1. orthorhombic La2Ni2Ir (space group Immm): r²SCAN density of states at the Fermi energy including spin-orbit interaction 0.90 per eV per atom, atomisation energy per atom including spin-orbit effects 5.11 eV atom⁻¹
2. hexagonal HfZrSi (space group P-62m): r²SCAN second-order elastic constant C11 262 GPa, second-order elastic constant C12 77.7 GPa, second-order elastic constant C13 94.2 GPa, second-order elastic constant C33 202 GPa, second-order elastic constant C44 101 GPa
3. LaAuGa3 (space group I-4m2): r²SCAN R(450 nm) 60 %, R(550 nm) 59 %, R(633 nm) 59 %, R(650 nm) 58 %
4. CaYAg2Ga4 (space group Amm2): r²SCAN formation energy from the elements -0.5 eV atom⁻¹
5. monoclinic CsPbVS4 (space group P21/m): r²SCAN+rVV10 ⟨q_Bader⟩(Cs) 0.84 e, ⟨q_Bader⟩(Pb) 1.16 e, ⟨q_Bader⟩(V) 1.60 e, ⟨q_Bader⟩(S) -0.90 e
6. tetragonal V3Mn2Ni (space group P4/mmm): r²SCAN (remark: may be wrong, to judge by measurements) Curie point T_c 2120 K, T_MF 3090 K, paramagnetic Curie temperature θ_p -4830 K, magnon bandwidth 896 meV
7. NaUBr5 (space group C2/c): r²SCAN+U formation energy from the elements -1.6 eV atom⁻¹
8. Y8SiTe4Se3 (space group R-3m): r²SCAN+rVV10 ⟨q_Bader⟩(Y) 1.67 e, ⟨q_Bader⟩(Si) -2.39 e, ⟨q_Bader⟩(Te) -1.46 e, ⟨q_Bader⟩(Se) -1.70 e
9. orthorhombic SrAg2F4 (space group Cmmm): r²SCAN shifted to the HSE06 gap static refractive index n(0) 1.69, ε_∞ 2.84, real part of the complex refractive index at 589 nm 1.71, static electronic birefringence 0.013, birefringence (λ = 589 nm) 0.015, Abbe number (ν_d) 36
10. tetragonal La2PtCu3Ga4 (space group P-4m2): r²SCAN computed bandgap 0.0 eV
11. orthorhombic LaYAu3 (space group Cmcm): r²SCAN La 5d projected DOS at the Fermi level (states/eV per La atom) 1.25, La 4f projected DOS at the Fermi level (states/eV per La atom) 0.15, Y 4d projected DOS at the Fermi level (states/eV per Y atom) 1.15, Au 5d projected DOS at the Fermi level (states/eV per Au atom) 0.061
12. monoclinic Cu3V4S8 (space group Cm): HSE06 computed bandgap 0.7 eV
13. Y5Sc4Ga4 (space group I4/m): r²SCAN formation energy from the elements -0.5 eV atom⁻¹
14. tetragonal K3Zn2HF6 (space group I4/mmm): r²SCAN ab-plane hole mass 3.0 m_0
15. CaBi2O4 (space group R-3m): r²SCAN+rVV10 E(VB) − E(VB−1) 0.00 eV
16. orthorhombic KNa2AuS2 (space group Pnnm): r²SCAN+rVV10 number of 3p electrons per potassium atom in filled states 6.0, mean energy of the filled potassium 3p states measured from the valence band edge -13.54 eV, number of 5d electrons per gold atom in filled states 9.6, mean energy of the filled gold 5d states measured from the valence band edge -3.06 eV, number of 3p electrons per sulfur atom in filled states 5.2, mean energy of the filled sulfur 3p states measured from the valence band edge -1.68 eV
17. triclinic Ba7Ag(BO3)6 (space group P-1): r²SCAN N_V (300 K) 3.3e+20 cm⁻³, ΔE to next VB (same spin) 0.14 eV, energy separation between the spin-up and spin-down valence-band maxima 0.20 eV
18. tetragonal La2PdAl10 (space group I4/mmm): r²SCAN R(450 nm) 59 %, R(550 nm) 60 %, R(633 nm) 62 %, R(650 nm) 62 %
19. Sr2Au3Al5 (space group Ibam): r²SCAN interband part of Im ε(ω) at a photon energy of 0.5 eV 81, interband part of Im ε(ω) at a photon energy of 0.75 eV 42, interband part of Im ε(ω) at a photon energy of 1 eV 26, interband part of Im ε(ω) at a photon energy of 1.25 eV 20, interband part of Im ε(ω) at a photon energy of 1.5 eV 19, interband part of Im ε(ω) at a photon energy of 2 eV 16
20. trigonal NaLiReCl6 (space group P-31c): r²SCAN ΔE to next VB (same spin) 0.00 eV
21. Sc3MgCo (space group P21/m): r²SCAN net spin moment 0.2 μB/atom
22. tetragonal Y2Rh5SnB2 (space group P4/mbm): r²SCAN Y 4d projected DOS at the Fermi level (states/eV per Y atom) 0.15, Rh 4d projected DOS at the Fermi level (states/eV per Rh atom) 0.21, Sn 5s projected DOS at the Fermi level (states/eV per Sn atom) 0.036, Sn 5p projected DOS at the Fermi level (states/eV per Sn atom) 0.11, B 2p projected DOS at the Fermi level (states/eV per B atom) 0.12
23. orthorhombic RbVOF3 (space group Pbam): r²SCAN+U volume per atom 16 Å³/atom; vs experiment: volume = 15.86 Å³/atom (93 K, diffraction)
24. Cu2PtGa (space group P21/m): r²SCAN computed bandgap 0.0 eV